[HSE] Pb4Cd2Se5Te (P-3m1), -0.75% biaxial strain in the (0001) plane: calculated lowest direct bandgap = 0.907 eV, E(ε) − E(0) = 0.832 meV/atom, half-trace of the in-plane stress tensor (compression negative) = -0.637 GPa
[PBE0] CdHg3ZnTe5 (R3m): calculated lowest direct bandgap = 0.976 eV
[HSE06+D3(BJ)] Al2Se3 (aluminum selenide) (P3m1): calculated lowest direct bandgap = 2.691 eV [lab value: Al2Se3 (defect wurtzite, P63mc): band gap = 3.1 eV (300 K)]
[r²SCAN] Ga3BAs4 (P-4m2), on the lattice of Ga3BP4: calculated lowest direct bandgap = 0.592 eV
[GGA-PBEsol] ZnCdAt4 (P2221), +3.6% shear strain between [010] and [001]: calculated lowest direct bandgap = 1.449 eV
[sX-LDA] SiP (R-3m): calculated lowest direct bandgap = 2.328 eV [lab value: SiP (Cmc21): band gap = 1.71 eV]
[HSE] Rb2NaInF6 (I4/m): calculated lowest direct bandgap = 7.756 eV
[HSE] Ba2CaSeO6 (Fm-3m), on the lattice of Ba2SrSeO6: calculated lowest direct bandgap = 3.983 eV
[r²SCAN] YSc2InN4 (Pmmm), +2.25% biaxial strain in the (010) plane: calculated lowest direct bandgap = 1.015 eV
[sX-LDA] In2AlGaSe4 (P1), -1.6% biaxial strain in the (001) plane: calculated lowest direct bandgap = 1.013 eV
[LDA] AsF4 (P1), at 6 GPa: calculated lowest direct bandgap = 4.448 eV
[B1WC] orthorhombic cadmium stannate, +3.6% shear strain between [001] and [010]: calculated lowest direct bandgap = 1.891 eV
[GGA-PBEsol] tetragonal PbTiO3 (P4mm), +3% biaxial strain in the (110) plane: calculated lowest direct bandgap = 2.429 eV
[sX-LDA] Sr2AuSb (Fm-3m): calculated lowest direct bandgap = 0.800 eV
[mBJ] CdGaSbS (R3m): calculated lowest direct bandgap = 1.188 eV
[HSE] wurtzite zinc oxide (P63mc), +2% uniaxial strain along [11-20], other dimensions held: calculated lowest direct bandgap = 2.457 eV, E(ε) − E(0) = 3.111 meV/atom, uniaxial stress σ (positive in tension) = 4.143 GPa [lab value: unstrained ZnO (P63mc): band gap = 3.2 eV (bulk)]